Computed values

With PBE, we obtain for Ge1 O4 Si1 [P21] (+2.25% shear strain between [001] and [010]) (remark: doubtful) a hole effective mass m_h* harmonically averaged over directions of 2.857 m₀.
In the lab, CuCl (P63mc) shows a volume of 21.25 Å³/atom (diffraction). With PBE, we obtain for β-copper(I) chloride a volume of 20.1 A^3/atom.
In the lab, SiO2 (phase not stated) shows a band gap of 9.0 eV (indirect). With r2SCAN0, we obtain for seifertite (silica) [Pbcn] a theoretical E_g of 8.69 eV.
Calculations on TiNiAl2 [I4/mmm] (+3% uniaxial strain along [001]) with MEAM (force field) (remark: doubtful: it relaxed to a cell whose proportions differ from the given one's by over 8%) yield a softest optical mode frequency at q = 0 (negative if unstable) of 124.5 cm⁻¹.
With GW (G0W0 from PBE), we obtain for tetragonal lead titanate (+1.5% uniaxial strain along [110], other dimensions held) a theoretical smallest direct gap of 4.590 eV.
With SevenNet-l3i5 (machine-learned potential), we obtain for Bi1 Li4 Nb2 O12 Ta1 [R3] (-3% uniaxial strain along [0001]) an E_strained − E_unstrained of 5.164 meV atom⁻¹ and a σ (uniaxial, tension positive) of -4.816 GPa.
With GW (G0W0 from PBE), we obtain for Br1 Cl3 Cs4 [Pmmm] a theoretical smallest direct gap of 7.204 eV.
Calculations on TaTiC2 [P4/mmm] with PBE yield a volume of 10.8 A^3/atom.